Simulation summary

PtSe2 in Pnnm by DFT-PBEsol → density of states within about 0.2 eV of the Fermi level 0.537 states/eV per atom
AlSc₃ in Pm-3m, #221 by DFT-HSE06 → density of states within about 0.2 eV of the Fermi level 1.095 states/eV per atom, mean Fermi velocity 3.375 10⁵ m/s, shear modulus (Hill average) 44.27 GPa, Young's modulus (Hill average) 108.6 GPa, elastic constant C11 108.9 GPa, elastic constant C12 44.99 GPa
In₂ZnAg in R-3m, #166 by v2-sregTM → density of states within about 0.2 eV of the Fermi level 0.335 states/eV per atom
MnP-type WP by SCAN+rVV10 → density of states within about 0.2 eV of the Fermi level 0.354 states/eV per atom
Cu₆IrNi in P4/mmm, #123 by AM05 → density of states within about 0.2 eV of the Fermi level 0.750 states/eV per atom
Ni₂CaSb₂ in C2/m, #12 by r²SCAN-L → density of states within about 0.2 eV of the Fermi level 0.490 states/eV per atom
CrB-type TaB by WC → density of states within about 0.2 eV of the Fermi level 0.211 states/eV per atom, mean Fermi velocity 6.606 10⁵ m/s
Au₂Nb in P6/mmm, #191, +3% biaxial strain in the (0001) plane, other dimensions held by DFT-r2SCAN → density of states within about 0.2 eV of the Fermi level 0.307 states/eV per atom, energy relative to the unstrained cell 41.06 meV/atom, mean in-plane stress, positive in tension 11.87 GPa
PbZr in I4₁/amd, #141 by DFT (LDA) → density of states within about 0.2 eV of the Fermi level 0.669 states/eV per atom, mean Fermi velocity 3.766 10⁵ m/s
Ru₂YLaCSi₂ in Cm, #8 by DFT-PBEsol → density of states within about 0.2 eV of the Fermi level 0.445 states/eV per atom
Ti4InC2O in P-6m2 by DFT-HSE06 → density of states within about 0.2 eV of the Fermi level 0.278 states/eV per atom, shear modulus (Hill average) 132.9 GPa, Young's modulus (Hill average) 320.3 GPa, elastic constant C11 389.0 GPa, elastic constant C12 80.97 GPa, elastic constant C13 82.38 GPa
AgPt₆Zr in P4/mmm, #123, -1.2% biaxial strain in the (001) plane by DFT-HSE06 → density of states within about 0.2 eV of the Fermi level 0.578 states/eV per atom
Ti2ZnGa in P4/mmm, +3.6% biaxial strain in the (001) plane by TM → density of states within about 0.2 eV of the Fermi level 0.826 states/eV per atom, mean Fermi velocity 2.457 10⁵ m/s, energy relative to the unstrained cell 10.24 meV/atom, mean in-plane stress, positive in tension 3.450 GPa
Au₂VTa₃ in P1, #1 by DFT-HSE06 → density of states within about 0.2 eV of the Fermi level 0.488 states/eV per atom
Ga₂Li₂La₃ in C2/m, #12 by DFT-r2SCAN → density of states within about 0.2 eV of the Fermi level 0.813 states/eV per atom
Cu₃As in Pm-3n, #223 by MS-PBEl (remark: doubtful) → density of states within about 0.2 eV of the Fermi level 0.295 states/eV per atom
Au5Zn4Al in P4/mmm by HSE12+SOC → density of states within about 0.2 eV of the Fermi level 0.207 states/eV per atom
Sn₂Mn in I4/mcm, #140, +1.6% uniaxial strain along [001] by v2-sregTM → density of states within about 0.2 eV of the Fermi level 0.498 states/eV per atom, spin polarisation near the Fermi level -27.12 %, largest spin moment on one atom 2.407 μB [expt.: unstrained Sn2Mn (I4/mcm): ordered moment 2.33 μB (for Mn, neutron diffraction)]
Cu₈Mg in I4/mmm, #139 by DFT-PBEsol → density of states within about 0.2 eV of the Fermi level 0.301 states/eV per atom
BiCu in Pmma, #51, -2% biaxial strain in the (001) plane by r²SCAN+D3(BJ) (remark: doubtful) → density of states within about 0.2 eV of the Fermi level 0.290 states/eV per atom
TiSrSb₂ in R-3m, #166 by DFT-PBEsol → density of states within about 0.2 eV of the Fermi level 0.389 states/eV per atom, mean Fermi velocity 4.241 10⁵ m/s
Rh₂BaSb₂ in I4/mmm, #139 by rev-vdW-DF2 → density of states within about 0.2 eV of the Fermi level 0.846 states/eV per atom
Pd₂ZrBaSb₂ in P-3m1, #164 by WC → density of states within about 0.2 eV of the Fermi level 0.496 states/eV per atom
FeSnSi2 in Cmcm, on the lattice of FeAlSi2 by DFT-PBEsol → density of states within about 0.2 eV of the Fermi level 0.427 states/eV per atom
CdYbLi in P-6m2, #187 by DFT-PBEsol → density of states within about 0.2 eV of the Fermi level 0.739 states/eV per atom
NiS₂ in P-3m1, #164 by HSE06+D3(BJ) → density of states within about 0.2 eV of the Fermi level 0.282 states/eV per atom, mean Fermi velocity 4.852 10⁵ m/s
ZrPo in P63/mmc, +0.5% uniaxial strain along [1-100] by r²SCAN+SOC → density of states within about 0.2 eV of the Fermi level 0.331 states/eV per atom
MgCa₃ in Cmcm, #63 by DFT-r2SCAN → density of states within about 0.2 eV of the Fermi level 1.065 states/eV per atom
NiCoTi₂Si₂ in R3m, #160 by MN15-L → density of states within about 0.2 eV of the Fermi level 0.619 states/eV per atom
AlCuCo in I4mm, #107, -1.5% uniaxial strain along [100] by OFR2 → density of states within about 0.2 eV of the Fermi level 0.476 states/eV per atom, mean Fermi velocity 3.971 10⁵ m/s
MgZr₄ in C2/m, #12 by SOGGA → density of states within about 0.2 eV of the Fermi level 1.121 states/eV per atom
AgCO3 in R-3c, +2% biaxial strain in the (0001) plane by SCAN → density of states within about 0.2 eV of the Fermi level 0.479 states/eV per atom